Calculated properties

Q: What does HSE06@PBE give for a sheet of ordered Bi2Se2.5Te0.5 in C2/m, monoclinic (1 layer)?
A: The IP is 6.16 eV.

Task: estimate the PBE+D3(BJ) result for a sheet of ordered AlSe0.5S0.5 in R3m, rhombohedral (2 layers) (remark: doubtful).
Answer: IP 5.74 eV

Q: What does HSEsol give for the (10-10) surface of MgZnSe2 in R-3m (5.5 Å film)?
A: The IP is 5.68 eV.

Q: What does vdW-DF-cx give for the (010) surface of In3GaSb4 in Cm (6.9 Å film)?
A: The IP is 4.56 eV.

Q: What does HSE06@PBE give for the (001) surface of rock-salt PbSe in Fm-3m (6.2 Å film)?
A: The IP is 4.81 eV.

Q: What does PBE give for the (110) surface plane of ordered Hf0.5Zr0.5O2 in I41/a, tetragonal (5.4 Å film)?
A: The IP is 5.48 eV.

Task: estimate the LDA result for the (11-20) surface plane of InBNSb in R3m, rhombohedral (3.6 Å film).
Answer: IP 4.90 eV

Q: What does PBE+D3 give for the (100) surface plane of ordered Mg0.5Zn0.5O in Pmn21, orthorhombic (5.0 Å film)?
A: The IP is 5.76 eV.

Q: What does HSE06@PBE give for the (11-20) surface plane of In2AlP2As in P3m1, trigonal (4.2 Å film)?
A: The IP is 5.93 eV.

Task: estimate the HSE06 result for the (110) surface plane of SiCO4 in C2221, orthorhombic (4.5 Å film).
Answer: IP 9.99 eV

Q: What does PBE give for a (001) film of TiO2 (about 9 Å thick, with S for the outermost O)?
A: The IP is 7.17 eV.

Task: estimate the PBE result for the (001) surface plane of Mg2ZnO3 in Immm, orthorhombic (9.1 Å film).
Answer: IP 4.38 eV

Q: What does LDA give for a sheet of Si3AsP2?
A: The IP is 5.76 eV.

Task: estimate the HSE06@PBE result for the (001) surface plane of B1 PbS (5.9 Å film).
Answer: IP 4.89 eV
Measurements on PbS (Fm-3m) find an ionisation energy of 5 eV (photoemission threshold).

Q: What does LDA give for a sheet of α-SnO in P4/nmm, tetragonal (2 layers)?
A: The IP is 4.82 eV.
In the lab, SnO (P4/nmm) shows an ionisation energy of 4.65 eV (film, p-type, measured in air, photoelectron spectroscopy in air).

Task: estimate the LDA result for the (11-20) surface plane of Sn2GeSeTe2 in P3m1, trigonal (8.5 Å film).
Answer: IP 4.90 eV

Q: What does PBEsol give for the (11-20) surface plane of ZnSiN2 in R3m, rhombohedral (7.7 Å film)?
A: The IP is 5.57 eV.

Task: estimate the r2SCAN result for the (111) surface plane of cubic diamond (C) (16.4 Å film, hydrogen-capped).
Answer: IP 3.46 eV

Q: What does vdW-DF2 give for the (10-10) surface plane of w-BN in P63mc, hexagonal (8.8 Å film)?
A: The IP is 6.70 eV.

Q: What does r2SCAN give for the (010) surface of CaCd2C3N6 in C2/m (10.7 Å film)?
A: The IP is 5.49 eV.

Q: What does r2SCAN give for the (11-20) surface of Al3BiAsSb in P3m1 (8.6 Å film)?
A: The IP is 4.98 eV.

Task: estimate the HSE06@PBE result for the (11-20) surface plane of CdMgSTe in P3m1, trigonal (4.3 Å film).
Answer: IP 6.64 eV

Task: estimate the PBEsol result for the (11-20) surface of SiGe in R-3m (9.9 Å film, hydrogen-capped).
Answer: IP 4.53 eV

Task: estimate the PBEsol result for the (110) surface plane of ZB InP (16.6 Å film).
Answer: IP 5.18 eV
Experimentally, the (110) surface of InP (F-43m) has an ionisation energy of 5.85 eV ((110) face, photoemission).

Task: estimate the PBE result for a sheet of CdTeMoO6 in P-421m, tetragonal (2 layers).
Answer: IP 8.31 eV

Q: What does HSE06@PBE give for the (0001) surface plane of LuOF in R-3m, rhombohedral (18.6 Å film)?
A: The IP is 7.86 eV.

Task: estimate the PBE+D3(BJ) result for the (110) surface of zinc-blende GaP in F-43m (9.6 Å film).
Answer: IP 5.32 eV
When it is measured, the ionisation energy is 6.01 eV ((110) face).

Q: What does PBE give for the (0001) surface plane of SnO2 in P3121, trigonal (10.6 Å film)?
A: The IP is 7.47 eV.
When SnO2 (P42/mnm) is measured, the ionisation energy is 7.9 eV (valence band maximum relative to vacuum).

Task: estimate the LDA result for the (110) surface plane of ordered Sn0.5Ge0.5O2 in I41md, tetragonal (9.2 Å film).
Answer: IP 8.35 eV

Task: estimate the r2SCAN result for the (010) surface plane of Ga2AlAs3 in Imm2, orthorhombic (18.1 Å film).
Answer: IP 5.35 eV

Task: estimate the rev-vdW-DF2 result for the (110) surface of TiPtSi in F-43m (8.3 Å film).
Answer: IP 4.34 eV

Task: estimate the LAK result for the (001) surface plane of orthorhombic Bi2Se3 (22.9 Å film).
Answer: IP 5.66 eV